DFT results

Q: What does r²SCAN give for Sc2AlN (space group P63/mmc)?
A: The formation enthalpy is -1.24 eV atom⁻¹.

Task: estimate the GGA-PBEsol result for hexagonal Sr2PdSiC6 (space group P-6m2, No. 187).
Answer: formation enthalpy -0.34 eV atom⁻¹

Q: What does r²SCAN+rVV10 give for Rb2LiCuTe2 (space group P-4m2)?
A: The formation enthalpy is -0.92 eV atom⁻¹.

Q: What does r²SCAN give for LaAuCd (space group P-62m)?
A: The formation enthalpy is -0.73 eV atom⁻¹.

Q: What does r²SCAN+rVV10 give for KSn3SbTe5 (space group R-3m)?
A: The formation enthalpy is -0.42 eV atom⁻¹.

Q: What does r²SCAN+D4 give for rhombohedral LiBiTe2 (space group R-3m, No. 166)?
A: The formation enthalpy is -0.60 eV atom⁻¹.

Task: estimate the r²SCAN+rVV10 result for trigonal InTe (space group P-3m1, No. 164).
Answer: formation enthalpy -0.43 eV atom⁻¹
Experiment gives InTe (I4/mcm) a formation enthalpy of -71.2 kJ/mol, or -0.369 eV/atom (298.15 K, direct synthesis in a calorimetric bomb).

Q: What does r²SCAN give for cubic Nb6ReRh (space group Pm-3, No. 200)?
A: The formation enthalpy is -0.25 eV atom⁻¹.

Q: What does r²SCAN+rVV10 give for monoclinic Li2SO4·H2O (space group P21, No. 4)?
A: The formation enthalpy is -1.78 eV atom⁻¹.
As measured, it has a formation enthalpy of -1730 kJ/mol for Li2SO4(H2O), or -1.793 eV/atom (monoclinic, 298 K).

Q: What does r²SCAN give for trigonal CsAgPbF6 (space group P312, No. 149)?
A: The formation enthalpy is -2.16 eV atom⁻¹.

Q: What does r²SCAN give for tetragonal AgGaSnS4 (space group I-4, No. 82)?
A: The formation enthalpy is -0.55 eV atom⁻¹.

Q: What does r²SCAN give for triclinic LiZnI7 (space group P1, No. 1)?
A: The formation enthalpy is -0.51 eV atom⁻¹.

Task: estimate the GGA-PBEsol result for rhombohedral NaDyTi2O6 (space group R3, No. 146).
Answer: formation enthalpy -3.10 eV atom⁻¹

Q: What does r²SCAN give for SrIrPb3 (space group Pm-3m)?
A: The formation enthalpy is 0.04 eV atom⁻¹.

Task: estimate the r²SCAN+rVV10 result for B-V2O5.
Answer: formation enthalpy -2.48 eV atom⁻¹
As measured, V2O5 (Pmmn) has a formation enthalpy of -373 kcal/mol, or -2.31 eV/atom (298 K).

Task: estimate the r²SCAN result for trigonal LuBi(PO4)2 (space group P3221, No. 154).
Answer: formation enthalpy -2.62 eV atom⁻¹

Q: What does r²SCAN+rVV10 give for tetragonal SrGa6Al2 (space group P4/mmm, No. 123)?
A: The formation enthalpy is -0.15 eV atom⁻¹.

Q: What does r²SCAN give for trigonal Li2Zn3Mo4N8 (space group P-3m1, No. 164)?
A: The formation enthalpy is -0.52 eV atom⁻¹.

Q: What does r²SCAN+rVV10 give for tetragonal KMgHg2P (space group P4/nmm, No. 129)?
A: The formation enthalpy is -0.45 eV atom⁻¹.

Q: What does r²SCAN+rVV10 give for Na3VO2F4 (space group P1)?
A: The formation enthalpy is -2.90 eV atom⁻¹.

Task: estimate the GGA-PBEsol result for triclinic TlGe2SbSe6 (space group P1, No. 1).
Answer: formation enthalpy -0.24 eV atom⁻¹

Task: estimate the r²SCAN result for trigonal AgPbSeBr (space group P3m1, No. 156).
Answer: formation enthalpy -0.57 eV atom⁻¹

Q: What does HSE give for orthorhombic KLi2As (space group Pmmn, No. 59)?
A: The formation enthalpy is -0.67 eV atom⁻¹.

Q: What does r²SCAN give for trigonal LiSbP2Se6 (space group P-31c, No. 163)?
A: The formation enthalpy is -0.41 eV atom⁻¹.